According to HSE06 hybrid DFT, the (100) surface of TiNb7 (I4/mmm) (4.6 Å film) has a work function φ of 4.43 eV.
According to r²SCAN+SOC, the (1 1 0) surface plane of TaCu2Zn3 (P4/mmm, #123) (8.0 Å film) (remark: doubtful: it includes the strain energy of another functional's geometry) has a specific surface energy of 1.75 J/m^2.
At the HSE06 hybrid DFT level, the (11-20) surface plane of Ca2AgAuAs2 (P-6m2, #187) (4.4 Å film) shows an E_vac − E_VBM of 4.28 eV.
At the HLE17 level, Y4ScAs5 (I4/m, #87) shows a N(E) within ~0.2 eV of E_F of 0.070 states/eV per atom.
At the SevenNet-0 (machine-learned potential) level, WCo2Ni (I4/mmm, #139) shows a C44 of 120.0 GPa, a ν_H of 0.366, a polycrystalline longitudinal sound velocity of 5.147 km s⁻¹, a transverse acoustic velocity v_T in polycrystalline form of 2.367 km s⁻¹ and a Debye temperature (elastic) of 348.3 K.
According to HSE06+D3, MgB2F8 (C2/m, #12) (remark: doubtful) has a calculated direct gap E_g,dir of 10.81 eV.
At the HSE06 hybrid DFT level, ordered Al0.5Ga0.5SiO3 (P31m, #157) shows a mass density of 3.642 g/cm³, an average nearest-neighbour interatomic distance of 1.790 Å, a lattice parameter a of 4.628 Å, a c-axis length of 6.117 Å, an average nearest-neighbor distance around Ga (CN = 3) of 1.949 Å and an average nearest-neighbor distance around Al (CN = 3) of 1.806 Å.
At the PBEsol0 level, a neutral gold-on-silver antisite (6-fold site) in Ag3AuS2 (C2/c, #15) (24-atom cell) shows a calculated largest energy gap near the Fermi level of 2.104 eV and a calculated energy separation between the highest filled and lowest empty states of 2.104 eV.
According to SevenNet-l3i5 (machine-learned potential), a neutral Ir-on-Al antisite in Ti2Fe2IrRhAl2 (P-4m2) (32-atom cell, from the pure elements) has a formation energy E_f of 1.56 eV.
According to optB86b-vdW, germanium at the titanium position in γ′-TiCo3 (25% Ge) has a N(E) within ~0.4 eV of E_F of 1.337 states/eV per atom, a spin polarization around the Fermi energy of -48.37 %, a total spin moment per cell of 10.58 Bohr magnetons and a max. atomic spin moment m_s of 1.015 Bohr magnetons.
At the HSE06 hybrid DFT level, ruthenium at the germanium position in orthorhombic copper metagermanate (25% Ru) (remark: not the ground state) shows a calculated largest energy gap near the Fermi level of 1.726 eV, a calculated energy separation between the highest filled and lowest empty states of 1.726 eV and a max. atomic spin moment m_s of 0.739 Bohr magnetons. When undoped CuGeO3 (Pmma) is measured, the optical gap is 3.5 eV (roughly, at an unstated temperature, from the absorption edge).
At the TASK level, Ru3IrS8 (R-3, #148) shows a calculated electronic band gap of 0.00 eV.